Computed values

triclinic LiTaWN4 in P-1 by r2SCAN -> volume 12.6 Å³/atom
GdCu3O3 in P2221 by r2SCAN -> largest atomic moment 6.86 μB, magnetisation 0.00 T, lead of parallel spins over the best other order -5 meV per magnetic atom
triclinic CoSc2VN4 in P-1 by r2SCAN+rVV10 -> density 4.85 g/cm³, energy above competing phases 79 meV/atom, cohesive energy 6.11 eV/atom, states at Fermi level 0.23 per eV per atom
monoclinic BaW2O7 in P21/c by r2SCAN -> volume 14.7 Å³/atom
BaAgP in P-6m2 by HSEsol -> volume 25.3 Å³/atom; vs measured: BaAgP (P63/mmc): volume 25.76 Å³/atom (diffraction)
Nb5Ru4B in Cmcm by r2SCAN -> volume 14.9 Å³/atom
monoclinic BaGe2NbN5 in P21/c by r2SCAN+rVV10 -> formation energy -0.77 eV/atom
orthorhombic Ti2Zn3Sn in Cmmm by r2SCAN -> calculated band gap 0.00 eV